Calculated properties

MnFe2Ni5 (C222, no. 21) by MEAM (force field) -> bulk modulus 174 GPa
InGaAlSb3 (P3m1) by optB88-vdW -> bulk modulus 42 GPa
fluorite-type Al2Cu by DFT (PBE) -> bulk modulus 95 GPa [measured: Al2Cu (I4/mcm): bulk modulus = 117 GPa (powder, equation of state fit)]
LuRe2SiC (Cmcm) by SevenNet-l3i5 (machine-learned potential) -> bulk modulus 212 GPa